* Ge1 Sb2 Se2 Te2, P(Te) defect (3-fold site) in a sheet, 1 in 8: GGA-PBEsol (remark: doubtful) work function 5.05 eV
* As2 Cs1 Zr2(1 0 0) surface (I4/mmm), 6.8 Å film: GGA-PBEsol work function 3.40 eV
* MnP-type palladium monosilicide(0 0 1) surface, 12.2 Å film: r2SCAN+rVV10+SOC work function 4.69 eV
* As1 Nb6 P5(0 1 0) surface (Imm2), 5.0 Å film: GGA-PBEsol work function 4.52 eV
* Gd1 Si1 Zn1(11-20) surface (P-6m2), 4.1 Å film: GGA-PBEsol work function 3.90 eV
* C2 Ge3 Si5(1 0 0) surface (I-4m2), 7.2 Å film: optB88-vdW work function 4.80 eV
* Cr1 Mn1 Te2(11-20) surface (R3m), 8.9 Å film: LDA work function 5.02 eV
* WGe₂ (tungsten digermanide) (I4/mmm), (1 0 0) facet, 6.7 Å film: r2SCAN+rVV10 work function 4.95 eV
* trigonal magnesium bismuthide(11-20) surface, 7.1 Å film: SCAN (remark: doubtful) work function 4.37 eV
* Ga1 Ge2 V1(11-20) surface (P3m1), 6.2 Å film: GGA-PBEsol (remark: doubtful: the cell's symmetry or starting geometry may have kept it from a lower structure) work function 4.44 eV
* fcc aluminum(1 1 1) surface, 11.7 Å film: GGA-PBEsol work function 4.16 eV [observed: work function = 4.25 eV (fcc, (111) face)]
* ZrS, (10-10) film, about 12 Å thick: GGA-PBEsol work function 3.76 eV
* 3R-tantalum disulfide, ultrathin sheet, 4 layers: LDA work function 6.23 eV [observed: TaS2 (P63/mmc): work function = 5.6 eV]
* In4 Li5(11-20) surface (P-3m1), 9.4 Å film: r²SCAN work function 3.94 eV
* Ag1 In1(11-20) surface (P-6m2), 9.7 Å film: GGA-PBE work function 3.91 eV
* CoAl (cobalt aluminide) (R-3m), (10-10) facet, 5.4 Å film: GGA-PBEsol work function 4.29 eV
* rhombohedral Sb (R-3m), (0001) surface, 11.0 Å film: LDA work function 4.66 eV [observed: Sb (rhombohedral, R-3m): work function = 4.6 eV]
* WS₂ (tungsten disulfide), vanadium atom occupying a tungsten lattice site in a sheet, 8.33% V: GGA-PBEsol work function 5.75 eV
* Fe1 Mn1 Ni1 Pd1(1 1 0) surface (P4mm), 5.7 Å film: r²SCAN work function 4.45 eV
* Fe1 Mo1 Si2(0 0 1) surface (P2₁), 4.7 Å film: r²SCAN (remark: doubtful) work function 3.92 eV
* Mn2Fe2Co (C2/m), (100) surface, 17.2 Å film: r²SCAN work function 4.04 eV
* RuCoAl4 (R-3m), (11-20) surface, 6.1 Å film: MS2 work function 4.45 eV
* Mo1 N2 Ti1(10-10) surface (P-3m1), 7.4 Å film: GGA-PBEsol work function 4.45 eV
* Co1 Ge1 Ni1 Si1(0 1 0) surface (Pmc2₁), 5.7 Å film: LDA work function 4.67 eV
* Nb1 Pd1 S6 Ta1, ultrathin sheet: GGA-PBE work function 5.53 eV
* Ir1 Ni1 Si2(1 0 0) surface (Pmn2₁), 7.0 Å film: LDA work function 4.89 eV
* Ni1 Pt1 Si2(1 1 0) surface (P4mm), 6.9 Å film: GGA-PBEsol work function 5.03 eV
* ferrite (iron), (1 1 1) facet, 9.8 Å film: LDA work function 3.86 eV [observed: work function = 4.81 eV ((111) face)]
* O4 Ru1 Ti1(0 1 0) surface (Cmmm), 6.7 Å film: r²SCAN work function 5.80 eV
* D022 TaPd₃(1 0 0) surface (I4/mmm), 5.9 Å film: r2SCAN+rVV10 work function 4.67 eV
* Mo1 N2 W1(11-20) surface (P-6m2), 5.7 Å film: r²SCAN work function 4.52 eV
* Al3 Ru2(0 0 1) surface (I4/mmm), 7.1 Å film: optB86b-vdW work function 3.48 eV